crystal & space group & system & functional & remark & ω$_{max}$(Γ) [cm⁻¹] & observed \\
\hline
zinc-blende gallium arsenide & No. 216 & biaxially strained by -2.4% in the (001) plane, cell otherwise fixed & Tersoff (force field) & without LO-TO splitting & 375 & unstrained GaAs (F-43m): highest zone-centre phonon = 268.2 cm⁻¹ (far-infrared ellipsometry) \\
ordered PbZr$_{0.5}$Ti$_{0.5}$O$_{3}$ & No. 25 & - & GGA-PBE & without LO-TO splitting & 718 & - \\
ordered W$_{0.5}$Mo$_{0.5}$Se$_{2}$ & No. 187 & biaxially strained by +3.6% in the (0001) plane & GFN1-xTB (tight binding) & without LO-TO splitting & 289 & - \\
Al2AsBi & R3m & on the lattice of Al2AsSb & GGA-PBEsol & without LO-TO splitting & 368 & - \\
SiGe$_{5}$ & No. 119 & - & DFT-LDA & without LO-TO splitting & 402 & - \\
YSc2Ga2N5 & R-3m & - & GGA-PBEsol & without LO-TO splitting & 638 & - \\
ordered Mg$_{0.5}$Cd$_{0.5}$Te & No. 156 & - & GGA-PBEsol & without LO-TO splitting & 246 & - \\
wurtzite zinc oxide & - & - & PET-OMat-S+D3(BJ) (machine-learned potential) & without LO-TO splitting & 530 & highest zone-centre phonon = 551.7 cm⁻¹ (single crystal, 10 K, inelastic neutron scattering) \\
Cs$_{2}$Zn$_{3}$N$_{2}$Te & No. 191 & - & MACE-MPA-0 (machine-learned potential) & without LO-TO splitting & 636 & - \\
GeC$_{2}$O$_{6}$ & No. 21 & - & MACE-MPA-0 (machine-learned potential) & without LO-TO splitting & 1123 & - \\
zinc-blende indium phosphide & - & biaxially strained by -1% in the (001) plane & DFT-LDA & without LO-TO splitting & 313 & InP (F-43m): highest zone-centre phonon = 304 cm⁻¹ (at room temperature, by Raman scattering, on a single crystal) \\
Pb2TiSnO6 & P4/mmm & - & GGA-PBE & without LO-TO splitting & 739 & - \\
AgAuSe & No. 63 & - & optB88-vdW & doubtful: it relaxed to a cell whose proportions differ from the given one's by over 8%; without LO-TO splitting & 209 & - \\
Cd₂AsBr & - & nanosheet & DFT-LDA & doubtful: the k-mesh, or the interpolation on it, may be too coarse; without LO-TO splitting & 209 & - \\
ordered Sn$_{0.5}$Ge$_{0.25}$Si$_{0.25}$ & No. 25 & biaxially strained by +2% in the (001) plane & PET-OMat-S (machine-learned potential) & without LO-TO splitting & 315 & - \\
CaMgCl$_{4}$ & No. 12 & -1% axial strain in the [010] direction & PBE+D3(BJ) & without LO-TO splitting & 315 & - \\